Simulation summary

Sn3GaZr5 [P63/mcm]
functional: DFT-r2SCAN
volume: 21.4 A^3/atom
observed: volume 21.21 Å³/atom (diffraction)

InYS3 [Pnma]
functional: DFT-r2SCAN
volume: 22.1 A^3/atom

fcc nickel
functional: revTPSS
volume: 10.3 A^3/atom
observed: volume 10.94 Å³/atom (diffraction)

Ag2HgSnTe4 [I-4]
functional: r2SCAN+rVV10
volume: 33.3 A^3/atom

CdKAs [P4/nmm]
functional: DFT-r2SCAN
volume: 27.6 A^3/atom

sodium tetrahydrogallate [Cmcm]
functional: DFT-r2SCAN
volume: 13.0 A^3/atom
observed: volume 13.32 Å³/atom (diffraction)

IrY3 [Pnma]
functional: DFT-r2SCAN
volume: 27.2 A^3/atom

Ca2BN [Pnma]
functional: DFT-r2SCAN
volume: 19.2 A^3/atom

Pt4PdY [F-43m]
functional: DFT-r2SCAN
volume: 17.5 A^3/atom

Sc7BCl12 [R3], no spin
functional: DFT-r2SCAN
volume: 21.8 A^3/atom
observed: Sc7BCl12 (R-3): volume 21.75 Å³/atom (diffraction)

La3GaO6 [Cmc21]
functional: r2SCANh
volume: 15.7 A^3/atom

AlEr5 [C2/m]
functional: r2SCAN+rVV10
volume: 27.9 A^3/atom

wurtzite-stannite FeCu2SiSe4
functional: DFT-r2SCAN
volume: 21.1 A^3/atom

Co3Ga7 [Im-3m]
functional: DFT-r2SCAN
volume: 14.7 A^3/atom

GaZn2Ag8 [C2/m]
functional: DFT-r2SCAN
volume: 16.6 A^3/atom

ZnLaGeH [P3m1]
functional: r2SCAN+rVV10
volume: 17.3 A^3/atom